Simulation summary

Ag₂YGaGeO₆ (C2), at 3 GPa; DFT-PBEsol; calculated bandgap energy 1.4 eV
ordered NiGe₀.₅Si₀.₅ (P2₁/m), -2% biaxial strain in the (001) plane; DFT-PBEsol; calculated bandgap energy 0.0 eV
Ga₂SnTe (I4̄2d), +3% uniaxial strain along [100], other dimensions held; DFT-r2SCAN (remark: doubtful: the gap is so narrow that the bands may be crossed or inverted); calculated bandgap energy 0.0 eV
Ba₄AgAu₂Bi (R3̄m); SOGGA11; calculated bandgap energy 0.0 eV
Co₂Pt₂Ni (Imm2); DFT-r2SCAN; calculated bandgap energy 0.0 eV
Y₃Ir (Cmcm), on the lattice of Y3Ni; DFT-r2SCAN; calculated bandgap energy 0.0 eV; vs expt.: unstrained Y3Ir (Pnma): band gap = 0 eV (metallic, no gap)
Pb₂GeHgTe₄ (Cmmm); DFT-HSE06; calculated bandgap energy 0.0 eV
MgCdZn₄O₆ (P3); DFT-HSE06; calculated bandgap energy 2.6 eV